First-principles data

Within HSE06@PBE, the tetragonal gamma-AlLiO2(001) surface (4.7 Å film) is found to have a theoretical min. direct gap of 5.123 eV.
SnScGeSbSe2S3 (P3m1, #156) was studied in rVV10, where its average volume per atom equals 24.4 Å³ per atom.
Within HSE06, a freestanding sheet of SnSSe (remark: doubtful) is found to have a valence band maximum below the vacuum level of 6.53 eV.
A Zn-for-In substitution (Zn_In) in ordered Sc0.75In0.25N (R-3m, #166) (1 in 4) was studied in PBEsol, where its theoretical widest gap in the density of states around EF equals 0.653 eV and its theoretical energy gap between occupied and unoccupied states equals 0.000 eV.
Within r2SCAN, InAuO2 (R-3m, #166) is found to have an electronic density of states near the Fermi level (within about 0.4 eV) of 0.104 states/eV per atom.
Within HSEsol, a freestanding sheet of CrOBr is found to have a total magnetic moment per atom of 1.00 Bohr magnetons per atom.
the TiN(110) surface (6.0 Å film) was studied in PBEsol (remark: doubtful: it includes the strain energy of another functional's geometry), where its surface energy γ equals 3.03 J/m2.
Within PBE, the γ-MoC(11-20) surface (P-6m2, #187) (8.8 Å film) is found to have an electronic density of states near the Fermi level (within about 0.2 eV) of 0.466 states/eV per atom.
Within PBEsol, the (100) surface of MoGeSi (Pnma) (12.4 Å film) is found to have a surface energy γ of 2.29 J/m2.
the ordered GaAs0.4Sb0.6(11-20) surface (R3m, #160) (8.4 Å film) was studied in MACE-MPA-0 (machine-learned potential), where its surface energy γ equals 0.42 J/m2.
Within HSEsol, CuNaO2 (C2/m, #12) is found to have a theoretical min. direct gap of 2.839 eV.
Within r²SCAN+rVV10, a Mo-for-Ti substitution (Mo_Ti) (site 1 of 2) in ordered Hf0.5Ti0.5Si1.5Ge0.5 (Cm, #8) (1 in 4) (remark: doubtful: it includes the strain energy of another functional's geometry) is found to have a ΔE_sub of 1.67 eV.
Within PBEsol, a Zn-for-Cu substitution (Zn_Cu) in ordered CuGa0.5Al0.5O2 (P-3m1, #164) (under -3% of biaxial strain in the (0001) plane, 1 in 8) (remark: doubtful: the moment doesn't fit the electron count, so bands are partly filled on this k-mesh) is found to have a net spin magnetisation per cell of 0.722 μB and a highest spin moment of any atom of 0.142 μB.
the hcp Ti(11-20) surface (4.3 Å film) was studied in LDA, where its work function Φ equals 2.85 eV. When Ti (P63/mmc) is measured, the work function is 4.1 eV (polycrystal, preferred literature value).
ilmenite TiNiO3 (R-3, #148) was studied in PBEsol+U, where its highest spin moment of any atom equals 1.700 μB. In the lab, it shows an ordered moment of 2.2 μB (trigonal, for Ni, 4.2 K).
Within PBE, the In3P2Sb(100) surface (Imm2, #44) (8.7 Å film) is found to have a surface energy γ of 0.44 J/m2.
the tetragonal YOCl(100) surface (P4/nmm, #129) (9.8 Å film) was studied in PBE0@PBE, where its theoretical VBM–CBM gap equals 6.47 eV.
the NiCo2Si6(11-20) surface (P-3m1, #164) (7.6 Å film) was studied in PBE, where its surface energy γ equals 1.58 J/m2.
NiAs-type NiBi (P63/mmc) was studied in PBEsol, where its lattice parameter a equals 4.103 Å, its length of lattice vector c equals 5.162 Å, its mass per unit volume equals 11.81 g/cm³, its average nearest-neighbor distance equals 2.639 Å and its shortest interatomic contact equals 2.581 Å. In the lab, it shows a = 4.07, c = 5.35 Å (NiAs type).
Within HSE06, the (010) surface of HfTiS4 (Cmmm) (16.8 Å film) is found to have a valence band maximum below the vacuum level of 6.65 eV.
the Fe2B(101) surface (I4/mcm, #140) (8.0 Å film) was studied in PBEsol, where its electronic density of states near the Fermi level (within about 0.2 eV) equals 0.794 states/eV per atom, its DOS spin polarization near EF equals -27.39 % and its highest spin moment of any atom equals 2.324 μB.
Within GFN1-xTB (tight binding), AlAs is found to have an average volume per atom of 21.7 Å³ per atom. Experimentally, it has a volume of 22.67 Å³/atom (diffraction).
the ordered Mg0.25Cd0.25Zn0.5O(11-20) surface (P3m1, #156) (6.7 Å film) was studied in MACE-MPA-0 (machine-learned potential), where its surface energy γ equals 0.85 J/m2.
Within LDA, a film, in (001) orientation, of Ru (about 10 Å thick) is found to have an electronic density of states near the Fermi level (within about 0.2 eV) of 1.540 states/eV per atom.